inverse spinel magnesium gallate (Imma) | DFT (PBE) (remark: doubtful: the differences between the cells may be largely numerical noise or rounding) | direction-averaged hole mass mh (harmonic mean) 0.856 m_e
4H-Ge (P63/mmc), +3% biaxial strain in the (0001) plane | DFT (PBE) | strain energy 17.61 meV/atom | avg. in-plane stress (+ = tension) 3.778 GPa
In3AlO6 (R3), -2.4% biaxial strain in the (10-10) plane | PBE0@PBE | calculated bandgap energy 3.89 eV
InAlPSb (P3m1) | DFT (PBEsol) | mass density 4.492 g/cc | avg. NN distance rNN 2.492 Å | a 4.248 Å | length of lattice vector c 6.966 Å | mean bond length between the In site and its 4 nearest neighbours 2.642 Å
ScGa3O6 (R3) | DFT (LDA) (remark: doubtful: it includes the strain energy of another functional's geometry) | formation enthalpy -2.65 eV atom⁻¹
TaIrSi2 (Pmc21) | DFT (LDA) | density of states within about 0.2 eV of the Fermi energy 0.319 states/eV per atom
CuAu-type MgIn | DFT (PBE) | a 3.259 Å | length of lattice vector c 4.431 Å | mass density 4.909 g/cc | avg. NN distance rNN 3.197 Å | minimum first-shell coordination distance d_min of Mg 3.197 Å | longest Mg–neighbour distance in the first coordination sphere 3.259 Å; vs lab value: a = 4.58 Å (L1_0, face-centred tetragonal cell)
Pt2CuIn (P4/mmm) | DFT (PBEsol) | formation enthalpy -0.37 eV atom⁻¹
WMoN2 (P-3m1) | DFT (r2SCAN) | density of states within about 0.4 eV of the Fermi energy 0.439 states/eV per atom
SnGeO4 (Cmmm) | DFT (LDA) | average volume per atom 10.4 Å3/atom
BiSbTe3, 2D sheet, +3% biaxial strain in its plane | DFT (PBE) | IP 5.34 eV
CdZnTe2 (P3m1), +0.75% biaxial strain in the (0001) plane | bond-order (force field) (remark: without LO-TO splitting) | highest optical phonon frequency at Γ 223 cm-1
MgCr2Se4 (Fd-3m), at 5 GPa | DFT (PBE) | average volume per atom 20.8 Å3/atom
WS2 (tungsten disulfide) (P63/mmc), -1.5% biaxial strain in the (0001) plane | DFT (LDA) | average volume per atom 16.7 Å3/atom; vs lab value: unstrained WS2 (P63/mmc): volume = 17.68 Å³/atom (diffraction)
NdIr3B2 (P6/mmm), +1.2% uniaxial strain along [11-20] | DFT (PBEsol) | length of lattice vector c 2.898 Å | mass density 15.37 g/cc | avg. NN distance rNN 2.300 Å | minimum first-shell coordination distance d_min of B 2.178 Å | longest B–neighbour distance in the first coordination sphere 2.185 Å | mean transverse normal strain -0.323 %
HfTiO4 (I41/a), on the lattice of HfZrO4 | AM05 | calculated bandgap energy 3.07 eV; vs lab value: HfTiO4 (orthorhombic, Pbcn): optical gap = 3.42 eV (nanostructure, nanocrystalline sputtered film, allowed indirect transition, optical transmission)